moncheite (PtTe2), neutral Te on the Pt site (Te_Pt), tellurium-rich, 27 atoms/cell by GGA-PBE (remark: doubtful) -> ΔEf 0.81 eV
SnSSe (P3m1, #156), P on the S site (P_S) (site 2 of 3), 1 in every 12 substituted by PBE+D3(BJ) (remark: doubtful: the moment doesn't fit the electron count, so bands are partly filled on this k-mesh) -> M_tot per cell 0.778 Bohr magnetons, maximum atom-resolved spin moment 0.183 Bohr magnetons
Mg2ZnCuO4 (Pm, #6) by MACE-MPA-0 (machine-learned potential) -> bulk modulus B 105 GPa
CrSi2 (I4/mmm, #139), (110)-oriented surface, t_film = 13.1 Å by GGA-PBEsol (remark: doubtful) -> work function Φ 4.28 eV; vs observed: CrSi2 (C40, P6222): work function = 3.9 eV
W4Mo (Fmmm, #69), (010)-oriented surface, t_film = 9.0 Å by GGA-PBE -> surface formation energy 3.19 J/m^2
fluorite-type Al2Cu, (110)-oriented surface, t_film = 8.1 Å by GGA-PBEsol -> work function Φ 4.60 eV
RhCuAl4 (I422, #97) by GGA-PBEsol -> a 5.979 Å, c lattice constant 4.996 Å, theoretical density 5.102 g/cc, average nearest-neighbor distance 2.539 Å, smallest interatomic separation 2.498 Å
NbWS4 (P-6m2), P substituting for S (next to 3 W), 1 in 16 by PBE+D3(BJ) -> energy of substitution 1.84 eV
orthorhombic GeS (Pnma), sheet, 2 layers by HSE06@PBE -> theoretical direct band gap 2.144 eV; vs observed: bulk GeS (Pnma): smallest direct gap = 1.7 eV (single crystal, 20 K, photoreflectance)
full-Heusler LiPd2Ge, neutral Li on the Pd site (Li_Pd), 32 atoms per supercell by DFT-LDA (remark: doubtful: the average over energy may be far from the value at the Fermi level itself, and can even change the other way) -> DOS near EF (about ±0.4 eV) 0.406 states/eV per atom
AlGaN2 (P3m1, #156), neutral Al-site vacancy (V_Al) (site 2 of 2), 32 atoms per supercell by GGA-PBEsol (remark: doubtful: the moment doesn't fit the electron count, so bands are partly filled on this k-mesh) -> M_tot per cell 2.103 Bohr magnetons, maximum atom-resolved spin moment 0.434 Bohr magnetons
epsilon-Ag3Sn (Pmmn, #59), Pd on the Ag site (Pd_Ag) (site 1 of 2), 1 in every 24 substituted by r²SCAN (remark: doubtful: it includes the strain energy of another functional's geometry) -> energy of substitution -0.77 eV
IrCuAl2, (110) surface slab, thickness of about 8 Å, with substitution of the outermost Al by Ga by GGA-PBE -> work function Φ 4.70 eV
Ta2MoReS4Te4 (Pm, #6) by SevenNet-0 (machine-learned potential) (remark: doubtful: it includes the strain energy of another functional's geometry) -> enthalpy of mixing ΔH_mix from the Pm end members Mo3ReS4Te4 and Ta3ReS4Te4 0.795 meV/atom
AlGa3N4 (P-43m) by GGA-PBEsol -> maximum phonon frequency at Γ (simulation cell) 692.7 cm-1, enthalpy of mixing ΔH_mix from the F-43m end members GaN and AlN 1.432 meV/atom
Ga2In3As5 (Cm), Zn substituting for In (site 3 of 3), 1 in 9 by PET-OMAD-S (machine-learned potential) -> energy of substitution 0.29 eV